Simulation summary

r²SCAN predicts that rosiaite-type MnSb2O6 has a net spin moment of 0.00 Bohr magnetons per atom. When it is measured, the saturation moment per atom is 0.5444 μB (powder, in a saturating field, 2.4 K, pulsed-field magnetisation up to 25 T).
r²SCAN gives Sc2ZrH6 (I4/mmm) an atomic volume of 9.0 A^3/atom.
r²SCAN predicts that RbLu2F7 (P63/m) has a crystallographic density Dx of 5.73 g/cm3, a ΔE vs. competing phases of 54 meV/atom and a cohesion energy of 5.65 eV atom⁻¹.
PBE predicts that Ni3ZnAl2 (P-3m1) has a crystallographic density Dx of 6.75 g/cm3, a cohesion energy of 4.23 eV atom⁻¹ and a total DOS at the Fermi energy of 0.49 per eV per atom.
DD-r²SCANH with spin-orbit coupling gives KAsF6 (R-3) a calculated band gap of 12.65 eV.
PBE gives Ce2Ni2Sn (Immm) a crystallographic density Dx of 8.22 g/cm3, a ΔE vs. competing phases of 66 meV/atom, a cohesion energy of 4.78 eV atom⁻¹ and a total DOS at the Fermi energy of 2.01 per eV per atom.
r²SCAN gives LiSbSiO5 (Cc) an enthalpy of formation of -2.29 eV atom⁻¹.
DFT (HSE06) predicts that MnF (R-3m) (start: HSE06) has a HSE06 band gap before the G0W0 quasiparticle correction of 1.81 eV.
r²SCAN+rVV10 predicts that NaVN2 (P4/nmm) has a bulk elastic modulus of 105 GPa.
r²SCAN predicts that Hf5CuSn3 (P6_3/mcm) has a crystallographic density Dx of 11.89 g/cm3, a ΔE vs. competing phases of -14 meV/atom, a cohesion energy of 5.47 eV atom⁻¹ and a total DOS at the Fermi energy of 0.76 per eV per atom.
r²SCAN predicts that Cs2C(CN) (I4/mmm) has a calculated band gap of 2.75 eV.
r²SCAN+U gives SrCo2TeO6 (R3) a crystallographic density Dx of 5.94 g/cm3 and a ΔE vs. competing phases of 69 meV/atom.
r²SCANh predicts that tetragonal CsTcO4 has an enthalpy of formation of -1.81 eV atom⁻¹.
r²SCAN predicts that Ca2YCuS4 (C2/m) has an enthalpy of formation of -2.02 eV atom⁻¹.
r²SCAN+U predicts that V(OH)Br (I4_1md) has a crystallographic density Dx of 4.00 g/cm3.
r²SCAN gives CsAuO (Cmcm) a crystallographic density Dx of 6.20 g/cm3, a ΔE vs. competing phases of 36 meV/atom and a cohesion energy of 3.21 eV atom⁻¹. When CsAuO (tetragonal, KAgO type, I-4) is measured, the density is 7.26 g/cm³ (directly measured density).
r²SCAN predicts that Sc2Rh5CuB2 (P4/mbm) has a crystallographic density Dx of 8.84 g/cm3, a ΔE vs. competing phases of -31 meV/atom, a cohesion energy of 5.93 eV atom⁻¹ and a total DOS at the Fermi energy of 0.50 per eV per atom.
r²SCAN+rVV10 predicts that Tl4V2O7 (P-3m1) has a net spin moment of 0.00 Bohr magnetons per atom.
PBE predicts that Cs2CdCl4 (Fddd) has a calculated Eg^dir of 4.19 eV.
r²SCAN0 gives Rb3LaBr6 (R3) an atomic volume of 43.8 A^3/atom.
r²SCAN gives 1T-NiTe2 an occupied Ni d-state mismatch relative to copper of 0.44 eV.
r²SCAN gives BaCa3Cu (Cmcm) a net spin moment of 0.00 Bohr magnetons per atom.
r²SCAN gives RbNa3Th2F12 (P3) an enthalpy of formation of -3.83 eV atom⁻¹.
vdW-DF3-opt2 predicts that LiCdCl3 (R-3m) has a net spin moment of 0.00 Bohr magnetons per atom.
HSE06 predicts that CaMgSn2N4 (R-3m) has a calculated Eg^dir of 2.92 eV.
r²SCAN gives Ti2Nb7Se (C2/m) a calculated band gap of 0.00 eV.
PBE predicts that antiperovskite Mn3AgN (Pm-3m) has a crystallographic density Dx of 7.67 g/cm3, a ΔE vs. competing phases of 86 meV/atom, a cohesion energy of 3.99 eV atom⁻¹ and a total DOS at the Fermi energy of 0.98 per eV per atom.
r²SCAN gives LaOs2B2C (I4/mmm) (no spin) an enthalpy of formation of -0.25 eV atom⁻¹.
HSE06 gives Nb3TeSe2Cl3 (Cm) a calculated Eg^dir of 2.03 eV.
PBE predicts that SrCo3Ru3As4 (P-6m2) has a bulk elastic modulus of 173 GPa.
r²SCAN predicts that MnZnP (P4/nmm) has a crystallographic density Dx of 5.81 g/cm3, a ΔE vs. competing phases of 76 meV/atom, a cohesion energy of 3.01 eV atom⁻¹ and a total DOS at the Fermi energy of 0.29 per eV per atom.
r²SCAN predicts that Na3SbF6 (C2/m) has an enthalpy of formation of -2.73 eV atom⁻¹.